{"formula": "Br1 I2 Na3", "sg": "Immm, orthorhombic", "case": "neutral iodine on the bromine site, supercell size: 30 atoms", "xc": "r2SCAN+D3(BJ)", "calculated largest E_g near the Fermi energy [eV]": 4.510, "calculated electronic gap between occupied and empty levels [eV]": 4.510}
{"formula": "Cu2 Ni1 Te4 Zn1", "sg": "I-42m, tetragonal", "case": "lithium-for-copper substitution, sublattice concentration 1/8", "xc": "r²SCAN", "energy of substitution [eV]": -0.96}
{"formula": "ScInS3", "case": "neutral S vacancy (next to 2 In and 1 Sc) in a sheet, 20-atom cell", "xc": "HSE06", "remark": "doubtful", "electron affinity (EA) [eV]": 4.70}
{"formula": "Fe1 Ge1 Nb1(010) surface", "sg": "Pnma, orthorhombic", "case": "3.8 Å thick", "xc": "HSE12s", "D(E) averaged from about 0.2 eV below to about 0.2 eV above E_F [states/eV per atom]": 0.567}
{"formula": "Ba1 Mg1 Si1", "sg": "Pnma, orthorhombic", "case": "neutral magnesium monovacancy, vs. pure elements, 24 atoms/cell", "xc": "HSE06", "remark": "doubtful: it includes the strain energy of another functional's geometry", "ΔE_f [eV]": 2.07}
{"formula": "Hf2CuGa", "sg": "Fm-3m", "case": "(110) surface, 9.2 Å film", "xc": "r2SCAN+D3(BJ)+SOC", "D(E) averaged from about 0.2 eV below to about 0.2 eV above E_F [states/eV per atom]": 0.822}
{"formula": "Ge1 Si1 Ti4", "sg": "P4/mcc, tetragonal", "xc": "LDA", "D(E) averaged from about 0.4 eV below to about 0.4 eV above E_F [states/eV per atom]": 0.712}
{"formula": "orthorhombic LuFeO3(100) surface", "case": "8.3 Å thick", "xc": "GGA-PBEsol", "calculated energy gap [eV]": 0.00, "observed": "LuFeO3 (Pnma): optical gap 2.06 eV (taking the gap as direct, at an unstated temperature, from a Tauc plot of absorbance, on a powder)"}
{"formula": "Ge1 S3 Sc4", "case": "thin (100)-oriented layer, roughly 8 Å in thickness, outermost Sc sites occupied by Y", "xc": "r²SCAN", "remark": "doubtful", "D(E) averaged from about 0.2 eV below to about 0.2 eV above E_F [states/eV per atom]": 0.279}
{"formula": "InGaAl2P4", "sg": "R3m", "case": "Si substituting for P (next to 3 Al and 1 Ga), 1 in 16", "xc": "GGA-PBEsol", "remark": "doubtful: the moment doesn't fit the electron count, so bands are partly filled on this k-mesh", "total magnetic moment per cell [Bohr magnetons]": 0.552, "largest local magnetic moment (spin contribution) [Bohr magnetons]": 0.065}
{"formula": "Al1 In2 Ir2 Ni1 Ti3(010) surface", "sg": "Amm2, orthorhombic", "case": "6.3 Å thick", "xc": "GGA-PBEsol", "E_surf [J/m^2]": 2.01}
{"formula": "Al1 In8", "case": "thin (100)-oriented layer, roughly 10 Å in thickness, outermost In sites occupied by Ga", "xc": "GAM", "D(E) averaged from about 0.2 eV below to about 0.2 eV above E_F [states/eV per atom]": 0.499}